Calculated properties

With HSE06+D3, we obtain for C7H7FN2S [#2] (at p = 2 GPa) a theoretical minimum vertical band gap of 4.358 eV and a hole conductivity effective mass (directional harmonic mean) of 2.829 m₀. Calculations on BeSe2 [Pa-3] (at 2 GPa) with M05 yield a theoretical minimum vertical band gap of 2.330 eV. With DD-r2SCANH, we obtain for C10H2Cl2O2S2 [C2/c] a theoretical minimum vertical band gap of 2.460 eV. Calculations on MgSnCl6 [#148] with GLLB-SC yield a theoretical minimum vertical band gap of 4.559 eV. With B3PW91, we obtain for LaGaH4F2 [#139] (lattice fixed to that of LuGaH4F2) a theoretical minimum vertical band gap of 4.005 eV. Calculations on C5H10N2S2 [#15] with r2SCAN+D3(BJ) yield a theoretical minimum vertical band gap of 3.639 eV. Calculations on ordered Sc0.125Al0.75Ga0.125N [#156] with DD-r2SCANH yield a theoretical minimum vertical band gap of 4.892 eV. Calculations on GeCO4 [#82] with HSE06 yield a theoretical minimum vertical band gap of 7.517 eV, a G_Hill of 43.81 GPa, a Young's modulus E in the Hill approximation of 107.6 GPa, an elastic modulus C11 of 132.3 GPa, an elastic modulus C12 of -1.35 GPa and an elastic modulus C13 of 56.96 GPa. With HSE06, we obtain for La2NiZnO6 [#12] a theoretical minimum vertical band gap of 2.681 eV. Calculations on Ge2Si11C [Imm2] with HSE06 yield a theoretical minimum vertical band gap of 0.416 eV. With r2SCAN+rVV10, we obtain for C4H4AlI3N2 [P-1] a theoretical minimum vertical band gap of 2.397 eV. With HSE06, we obtain for ordered Mg0.6Cd0.2Hg0.2Se0.2Te0.8 [#8] a theoretical minimum vertical band gap of 1.930 eV. With GGA-PBEsol, we obtain for Al3Sc2In2N7 [I4/mmm] (-0.75% biaxial strain in the (001) plane) a theoretical minimum vertical band gap of 0.670 eV. Calculations on C14H8O2 [#14] with mBEEF yield a theoretical minimum vertical band gap of 3.100 eV. Calculations on ordered In0.25Al0.75P0.5As0.5 [#35] (lattice fixed to that of GaAl3P2As2) with HSE06 yield a theoretical minimum vertical band gap of 1.929 eV. Calculations on ordered ScGa2Al0.5In0.5O6 [#5] (uniaxial strain ∥ [100]: -1%) with GLLB-SC yield a theoretical minimum vertical band gap of 5.309 eV. With M06-SX, we obtain for CdTe [#166] a theoretical minimum vertical band gap of 1.478 eV and a hole conductivity effective mass (directional harmonic mean) of 0.332 m₀. In the lab, CdTe (sphalerite, F-43m) shows a band gap of 1.5 eV (at Γ). In the lab, CdTe (zincblende, F-43m) shows a hole mass of 0.66 m_e (77 K). With HSE06, we obtain for α-Ga2O3 [#167] (+2.4% equibiaxial strain in (10-10)) a theoretical minimum vertical band gap of 4.392 eV, a hole conductivity effective mass (directional harmonic mean) of 1.156 m₀, a strain-induced change in total energy of 12.77 meV per atom and a mean biaxial stress (tension positive) of 8.800 GPa. When unstrained Ga2O3 (corundum, R-3c) is measured, the smallest direct gap is 5.32 eV. Calculations on orthorhombic CsPbBr3 [Pnma] with r²SCAN yield a theoretical minimum vertical band gap of 3.395 eV. With r2SCANh, we obtain for Br [Cmce] a theoretical minimum vertical band gap of 2.692 eV. With r²SCAN, we obtain for MgGeP2 [I-42d] (+2% biaxial strain in the (001) plane) a theoretical minimum vertical band gap of 1.545 eV. In experiments on unstrained MgGeP2 (sphalerite, F-43m), the band gap is 2.0 eV. With SCAN0, we obtain for K2BaSnI6 [#146] (at p = 4 GPa) a theoretical minimum vertical band gap of 4.288 eV. Calculations on perovskite CdTiO3 [#62] with evGW0@r2SCAN yield a theoretical minimum vertical band gap of 3.849 eV and a median energy of optical transitions of 7.111 eV. In the lab, it shows a band gap of 2.8 eV (powder, diffuse reflectance). Calculations on Sr2Ca2AsBiO [#107] (-3% equibiaxial strain in (110)) with HSE06 yield a theoretical minimum vertical band gap of 1.498 eV and a median energy of optical transitions of 4.612 eV.